rhombohedral CdMgSTe [R3m], +2% biaxial strain in the (10-10) plane
functional: PBE
a: 4.313 Å
unit-cell parameter c: 22.00 Å
density ρ: 4.091 g/cc
average nearest-neighbor distance: 2.635 Å
smallest first-neighbour distance of sulfur: 2.571 Å
longest S–neighbour distance in the first coordination sphere: 2.604 Å

PdAu [R-3m], -1.5% biaxial strain in the (10-10) plane
functional: WC
DOS within ~0.2 eV of EF: 0.658 states/eV per atom
average Fermi velocity: 5.027 10⁵ m/s

rhombohedral InAl4P5 [R3m]
functional: AM05
remark: doubtful: it includes the strain energy of another functional's geometry
enthalpy of formation: -0.44 eV atom⁻¹

Mg6SiSnGe [Imm2], +2.4% biaxial strain in the (010) plane
functional: vdW-DF-cx
elastic strain energy: 8.636 meV/atom
half-trace of the in-plane stress tensor (compression negative): 2.386 GPa

orthorhombic TaMo3S8 [Pmm2], -2.4% uniaxial strain along [001]
functional: r2SCAN
DOS within ~0.4 eV of EF: 0.216 states/eV per atom

orthorhombic In2B4N3P3 [Amm2]
functional: HSE06@PBE
computed smallest valence-to-conduction band gap at the same k-point: 1.417 eV

orthorhombic SbVCl4I4 [Pmmm], +1.5% shear strain between [100] and [001]
functional: LDA
DOS within ~0.2 eV of EF: 0.447 states/eV per atom
electron spin polarization in an energy window around EF: 45.71 %
maximum local spin moment: 0.912 Bohr magnetons
elastic strain energy: 0.393 meV/atom
shear stress: 0.298 GPa

rhombohedral MgZnSn2O6 [R3]
functional: MACE-MPA-0 (machine-learned potential)
incompressibility: 147 GPa

monoclinic Ti4GeSi7 [C2], +1% uniaxial strain along [001]
functional: r2SCAN
longest Si–neighbour distance in the first coordination sphere: 3.259 Å
average strain perpendicular to the loading direction: -0.128 %

LiLaGeP2 [Pmmm]
functional: PBE
volume per atom: 20.0 Å^3/atom

rhombohedral bismuth ferrite [R3c]
functional: PBEsol
maximum local spin moment: 3.456 Bohr magnetons
experimental value: ordered moment 4.11 μB (rhombohedrally distorted perovskite, single crystal, for Fe)

monoclinic scandium tantalate (ScTaO4) [P2/c], at 10 GPa
functional: LDA
volume per atom: 10.7 Å^3/atom

Zn5Se4Te [I-4m2], +3% shear strain between [110] and [001]
functional: AM05
direction-averaged hole mass mh (harmonic mean): 0.267 m0

1T-titanium diselenide, -0.8% biaxial strain in the (0001) plane
functional: LDA
remark: without LO-TO splitting
maximum zone-center phonon frequency (no LO-TO splitting): 320 1/cm

MoSSe, ultrathin sheet
functional: PBE0@PBE
computed smallest valence-to-conduction band gap at the same k-point: 2.933 eV

β-cristobalite silica [Fd-3m], -1% biaxial strain in the (110) plane
functional: PW91
computed smallest valence-to-conduction band gap at the same k-point: 5.841 eV
experimental value: unstrained SiO2 (P42/mnm): optical gap 8.75 eV (single crystal, 290 K, optical absorption threshold)

rhombohedral BiCu3S3 [R-3]
functional: r2SCAN
remark: doubtful: it includes the strain energy of another functional's geometry
enthalpy of formation: -0.25 eV atom⁻¹
experimental value: BiCu3S3 (P212121): formation enthalpy -209.9 kJ/mol (powder, 298 K, EMF with solid electrolyte)

ZrNbCN [P4/mmm], -0.5% uniaxial strain along [001]
functional: r2SCAN
DOS within ~0.2 eV of EF: 0.356 states/eV per atom
average Fermi velocity: 8.066 10⁵ m/s
elastic strain energy: 0.661 meV/atom
uniaxial stress (+ tensile, − compressive): -3.300 GPa

cubic Ba3WS6 [Fm-3m]
functional: r2SCAN
enthalpy of formation: -1.48 eV atom⁻¹

Ti2SiGe [Pmmm]
functional: PBE+SOC
DOS within ~0.2 eV of EF: 0.576 states/eV per atom

In2GaP3 [Imm2], +0.75% uniaxial strain along [100]
functional: PBE+D3
direction-averaged hole mass mh (harmonic mean): 0.136 m0
elastic strain energy: 0.393 meV/atom
uniaxial stress (+ tensile, − compressive): 0.697 GPa

rhombohedral aluminum hydride (AlH3) [R-3c], -2% uniaxial strain along [0001]
functional: r2SCAN
remark: doubtful
direction-averaged hole mass mh (harmonic mean): 1.512 m0

hexagonal WReS4 [P-6m2], at 2 GPa
functional: rev-vdW-DF2
dilatation ΔV/V: -4.141 %

trigonal Ti4S2Se3Te3 [P3m1]
functional: PBE+D3(BJ)
volume per atom: 21.6 Å^3/atom